Simulation summary

Q: What does DFT-PBEsol give for δ-Al3Ni2 (at a pressure of 2 GPa)?
A: The electrical resistivity at 300 K is 5 μΩ cm.

Q: What does DFT-PBEsol give for K2S (Fm-3m) (remark: doubtful)?
A: The directionally averaged hole effective mass (harmonic mean) is 3.078 m₀.

Task: estimate the r2SCAN+rVV10 result for B1 potassium iodide.
Answer: average volume per atom 43 Å^3/atom
In the lab, it shows a volume of 44.09 Å³/atom (diffraction).

Q: What does DFT-PBE give for zinc-blende Si0.5Ge0.5 (F-43m)?
A: The directionally averaged hole effective mass (harmonic mean) is 0.131 m₀.